DFT results

Q: What does MACE-MPA-0 (machine-learned potential) give for In6PAs5 (Cm) ((100) biaxial strain, ε = -4.5%)?
A: The average volume per atom is 28.1 Å³ per atom.

Task: estimate the DFT (LDA) result for Ru3Co (P-6m2) ((0001) biaxial strain, ε = -2%).
Answer: average DOS within approximately ±0.2 eV of the Fermi level 1.177 states/eV per atom and average Fermi velocity 3.751 10⁵ m/s

Q: What does PET-OMat-S (machine-learned potential) give for Be3MgS2Se2 (R3m)?
A: The average volume per atom is 17.9 Å³ per atom.

Q: What does PET-MAD-S 1.6 (machine-learned potential) give for PbZrO3 (Amm2) (+3% biaxial strain in the (100) plane, other dimensions held)?
A: The lowest q = 0 optical phonon frequency ν_opt (minus sign if imaginary) is -68.44 1/cm.

Task: estimate the DFT-r2SCAN result for Co5Pd (Cm) (ferromagnetic order).
Answer: net magnetic moment μ 1.57 μ_B/atom

As measured, unstrained ZrO2 (tetragonal, P42/nmc) has a highest zone-centre phonon of 648 cm⁻¹ (powder, Raman spectroscopy).
Q: What does DFT-PBEsol give for tetragonal ZrO2 (-0.75% uniaxial deformation along [110]) (remark: without LO-TO splitting)?
A: The maximum zone-center phonon frequency (no LO-TO splitting) is 644 1/cm.

Task: estimate the PET-MAD-S 1.6 (machine-learned potential) result for Sr2TiSnO6 (I4/m) (+1.5% uniaxial deformation along [001]).
Answer: strain energy Es 2.102 meV atom⁻¹ and uniaxial normal stress (compression negative) 3.536 GPa

Task: estimate the BLYP result for MoCo2 (Fd-3m) (remark: doubtful: it includes the strain energy of another functional's geometry).
Answer: formation energy 0.11 eV atom⁻¹